Calculated properties

Crystal & Space group & Case & Method & Remark & Result & lab value \\
\hline
TiVO4 & Pmc21, no. 26 & in the unit cell of NbVO4 & PBEsol & - & ⟨d_NN⟩ 1.856 Å; average Ti-site bond length (6 nearest neighbors) 1.986 Å & - \\
Li2Ta2Se3S & P3m1 & - & PBEsol & - & volume per atom 17.1 Å3/atom & - \\
Ca5Pb4Al & P4/mmm, no. 123 & under 2 GPa & PET-MAD-S 1.6 (machine-learned potential) & doubtful: it relaxed to a cell whose proportions differ from the given one's by over 8% & volume per atom 27.5 Å3/atom & - \\
Ti3NbFe & C2/m, no. 12 & under 8 GPa & PBEsol & - & density of states within about 0.2 eV of the Fermi energy 0.974 states/eV per atom & - \\
BaCa2Hg4 & Immm, no. 71 & - & SevenNet-l3i5 (machine-learned potential) & without LO-TO splitting & highest optical phonon frequency at Γ 140 cm⁻¹ & - \\
Mo3Co3Cu & R3m, no. 160 & under 8 GPa & PBEsol & - & density of states within about 0.2 eV of the Fermi energy 1.066 states/eV per atom; spin polarization P close to the Fermi level -2.64 %; largest single-site spin moment (m_max) 0.752 μ_B & - \\
C4H16Cl4FeN2 & P21/c, no. 14 & under 2 GPa & TM & - & largest single-site spin moment (m_max) 3.428 μ_B & - \\
L12 Ni3Al & - & -1% isotropic strain within the (001) plane & AM05 & - & density of states within about 0.2 eV of the Fermi energy 0.943 states/eV per atom; mean Fermi speed 2.334 10⁵ m/s; spin polarization P close to the Fermi level -35.34 %; largest single-site spin moment (m_max) 0.234 μ_B & unstrained Ni3Al (cubic Cu3Au type (L1_2), Pm-3m): ordered moment 0.075 μB (for Ni, magnetisation) \\